First-principles data

Compound, Symmetry, System, Method, Result, measured
Hf₂LaNi₉, No. 166, -, r2SCAN meta-GGA, La-5d N(E_F) per eV per La atom 0.30; La-4f N(E_F) per eV per La atom 0.059; Hf-5d N(E_F) per eV per Hf atom 0.45; Ni-3d N(E_F) per eV per Ni atom 0.73, -
O₆Se₂Zr, No. 14, -, r2SCAN meta-GGA, effective hole mass 3° away from the [10−1] direction 1.2 mₑ; hole effective mass along b 3.7 mₑ; effective hole mass 17° away from the [101] direction 15 mₑ, -
CsF₃MoO₂, No. 74, -, r2SCAN meta-GGA, K/G 2.44; v_l 2.96 km/s; transverse sound velocity 1.52 km/s; average acoustic velocity 1.71 km/s; θ_D 193 K; minimum phonon thermal conductivity 0.48 W/mK, -
AlAu₆SiSr₂, No. 166, -, r2SCAN meta-GGA, mean Sr Bader volume 20.5 Å3; mean Au Bader volume 28.1 Å3; mean Al Bader volume 6.6 Å3; mean Si Bader volume 10.8 Å3, -
Cr₂S₄Ti, No. 12, -, HSE06 hybrid DFT, computed band gap E_g 0.47 eV, -
AuCa₂Pd₂, No. 71, -, r2SCAN meta-GGA, interband ε_2 at 0.5 eV 26; interband ε_2 at 0.75 eV 22; interband ε_2 at 1 eV 24; interband ε_2 at 1.25 eV 20; interband ε_2 at 1.5 eV 13; interband ε_2 at 2 eV 10, -
MgNiO₁₂P₃Ti, No. 161, -, r2SCAN+U, minimum P–O interatomic distance 1.51 Å; minimum Ti–O interatomic distance 1.87 Å; minimum Ni–O interatomic distance 1.93 Å; minimum Mg–O interatomic distance 2.09 Å, -
CuRhS2, R3m, -, HSE06 hybrid DFT, computed direct band gap 1.64 eV; computed band gap including spin-orbit coupling 0.99 eV, -
Ca₂Ge₄Ir₃Ni, No. 115, -, r2SCAN meta-GGA, μ_0M 0.032 T; spin polarization of the density of states at the Fermi level 7 %, -
B₄Cr₃W₃, No. 38, -, r2SCAN meta-GGA, W-5d N(E_F) per eV per W atom 0.39; Cr-3d N(E_F) per eV per Cr atom 0.87; B-2p N(E_F) per eV per B atom 0.072, -
TaNi7P2, I4/mmm, -, r2SCAN meta-GGA, Ta-5d N(E_F) per eV per Ta atom 1.52; Ni-3d N(E_F) per eV per Ni atom 0.62; P-3p N(E_F) per eV per P atom 0.41, -
Hf₂Si, No. 140, -, r2SCAN meta-GGA, bare intraband plasma frequency ħω_p 3.61 eV; lowest principal unscreened plasma frequency 2.79 eV; lowest bulk plasmon energy 19.05 eV; total solar absorptance of an opaque surface 47 %; daylight transmittance of a 10 nm film 26 %; width of the energy range where the principal components of Re ε differ in sign 0.00 eV, -
La₆Mg₂₃Ru, No. 225, -, r2SCAN meta-GGA, interstitial electron count per f.u. 1.08, -
C₁₇H₁₈N₂O, No. 4, -, r2SCAN+rVV10, electron effective mass m* 5.00 mₑ, -
CuNi, No. 51, -, r2SCAN meta-GGA, principal component of the electric field gradient at the nickel site 0.86 ×10²¹ V/m²; EFG asymmetry parameter η at the Ni site 0.44; size of the Ni NMR quadrupolar coupling C_Q 3.38 MHz; highest pure quadrupole resonance frequency of nickel 1.74 MHz; principal component of the electric field gradient at the copper site 0.57 ×10²¹ V/m²; EFG asymmetry parameter η at the Cu site 0.01, -
As₂CuO₆, No. 136, -, r2SCAN meta-GGA, magnetic moment per atom 0.11 μ_B/atom, -
BiIn₁₅Sn₄, No. 123, -, r2SCAN meta-GGA, reflectance at a wavelength of 450 nm 87 %; reflectance at a wavelength of 550 nm 86 %; reflectance at a wavelength of 633 nm 85 %; reflectance at a wavelength of 650 nm 85 %, -
F₂Ge₂MnTe₂, No. 115, -, r2SCAN meta-GGA, crystallographic density D_x 5.61 g/cm^3, -
CsCuErSe₃, No. 63, -, r2SCAN+rVV10, volume 28.1 Å³ per atom, -
CaCeCl₆Na, No. 163, -, r2SCAN+U, magnetic moment per atom 0.11 μ_B/atom, -
AgCsF₆Pd, No. 149, -, r2SCAN shifted to the HSE06 gap, static refractive index n(0) 1.64; electronic contribution to the dielectric constant 2.68; refractive index n (λ = 589 nm) 1.71; zero-frequency electronic birefringence Δn(0) 0.113; birefringence at 589 nm 0.191; reciprocal dispersive power 6.7, -
Gd₃NOTe₂, No. 62, 155Gd Mössbauer spectroscopy, r2SCAN meta-GGA, site-averaged isomer shift δ_IS (rel. to SmPd₃ source) 0.50 mm/s, -
F₆MoPbRb, No. 74, -, HSE06 hybrid DFT, highest Mo on-site moment magnitude within atom-centered spheres 1.71 μ_B, -
RbSb3Se5, P21/c, -, r2SCAN+rVV10, volume 30.1 Å³ per atom, volume = 29.61 Å³/atom (diffraction)
Hf₂N₂S, No. 164, -, r2SCAN meta-GGA, K/G 2.02; v_l 5.51 km/s; transverse sound velocity 3.01 km/s; average acoustic velocity 3.36 km/s; θ_D 413 K; minimum phonon thermal conductivity 1.1 W/mK, -
Mg2CrRh5B2, P4/mbm, -, r2SCAN meta-GGA, mean Bader charge on magnesium atoms 1.63 e; mean Bader charge on chromium atoms 0.85 e; mean Bader charge on rhodium atoms -0.82 e; mean Bader charge on boron atoms -0.01 e, -
Br₂CCaN₂Yb, No. 8, -, r2SCAN meta-GGA, electron density-of-states effective mass 2.6 mₑ; conduction band effective density of states N_c at 300 K 1e+20 cm⁻³; energy distance from the lowest conduction band to the next 0.20 eV; hole DOS mass m_dh 45 mₑ; effective density of states in the valence band at 300 K 7.6e+21 cm⁻³; energy separation ΔE to the next valence band 0.00 eV, -
CuGd₃S₇Si, No. 173, -, r2SCAN meta-GGA, electron effective mass m* 1.20 mₑ, -
CaCoO₆Te, No. 9, -, r2SCAN+U, effective density of states in the valence band at 300 K 3.3e+20 cm⁻³; separation of the two highest valence bands in the VBM spin channel 0.03 eV; ΔE to VB top of opposite spin 0.14 eV, -
GdMgB5O10, P21/c, -, r2SCAN meta-GGA, distance to the convex hull 0.0 meV/atom; E_coh 6.72 eV/atom; crystallographic density D_x 4.30 g/cm^3, -
CuGa₃Sm, No. 107, -, r2SCAN meta-GGA, formation energy per atom -0.58 eV/atom, -
Ag₅Cl₁₂U, No. 2, -, r2SCAN+rVV10, local magnetic moment on U 1.12 μ_B, -